{"compound": "trigonal Y3Zr2N4", "space_group": "P-3m1, #164", "method": "LDA (VWN)+SOC", "average DOS within approximately ±0.2 eV of the Fermi level [states/eV per atom]": 0.442}
{"compound": "trigonal CaYZn2Ge2", "space_group": "P-3m1, #164", "system": "in the CaYCu2Ge2 lattice", "method": "HSE06", "remark": "without LO-TO splitting", "highest-frequency Γ mode without LO–TO splitting [cm^-1]": 245}
{"compound": "tetragonal PdCu3", "space_group": "I4/mmm, #139", "method": "LDA", "average volume per atom [Å3/atom]": 11.8, "measured": "PdCu3 (P4/mmm): volume 12.50 Å³/atom (diffraction)"}
{"compound": "trigonal ordered MgSe0.5Te0.5", "space_group": "P3m1, #156", "system": "(0001)-plane biaxial strain: -1.5%", "method": "r2SCAN", "length of lattice vector a [angstrom]": 4.325, "length of lattice vector c [angstrom]": 7.226, "theoretical density [g/cm^3]": 3.620, "mean NN distance [angstrom]": 2.620, "distance from tellurium to the closest atom in its first coordination shell [angstrom]": 2.729, "first-shell Te bond distance (max.) [angstrom]": 2.794}
{"compound": "monoclinic BeZn4Se2Te3", "space_group": "Cm, #8", "method": "PBE0", "remark": "without LO-TO splitting", "highest-frequency Γ mode without LO–TO splitting [cm^-1]": 480}
{"compound": "orthorhombic BaCa2F6", "space_group": "Immm, #71", "method": "optB88-vdW", "electron effective mass [m_0]": 0.52}
{"compound": "triclinic ordered Y2Se2.5S0.5", "space_group": "P-1, #2", "method": "r2SCAN", "theoretical density [g/cm^3]": 4.603, "mean NN distance [angstrom]": 2.799, "length of lattice vector a [angstrom]": 6.977, "lattice parameter b [angstrom]": 6.982, "length of lattice vector c [angstrom]": 7.009, "average nearest-neighbor distance around Se (CN = 4) [angstrom]": 2.853}
{"compound": "cubic MnV4W", "space_group": "F-43m, #216", "method": "MACE-MPA-0 (machine-learned potential)", "longitudinal wave velocity of the polycrystalline aggregate [km/s]": 5.318, "speed of sound (shear waves, polycrystal) [km/s]": 2.823, "Debye temperature from elastic wave velocities [K]": 388.7}
{"compound": "orthorhombic WCuAl", "space_group": "Fmmm, #69", "method": "HSEsol", "average DOS within approximately ±0.2 eV of the Fermi level [states/eV per atom]": 0.287}
{"compound": "rhombohedral MnS2", "space_group": "R-3m, #166", "system": "+3.6% (0001) biaxial strain, out-of-plane dimension fixed", "method": "r2SCAN+rVV10", "remark": "without LO-TO splitting", "highest-frequency Γ mode without LO–TO splitting [cm^-1]": 359, "measured": "unstrained MnS2 (pyrite, Pa-3): highest zone-centre phonon 480 cm⁻¹ (powder, Raman scattering in diamond anvil cell)"}
{"compound": "orthorhombic ordered LaTa0.5Nb1.5Au2", "space_group": "C222, #21", "method": "BLYP", "average DOS within approximately ±0.2 eV of the Fermi level [states/eV per atom]": 1.305}
{"compound": "monoclinic TiMoGe4", "space_group": "C2/m, #12", "method": "PBEsol", "formation energy from the elements [eV/atom]": -0.33}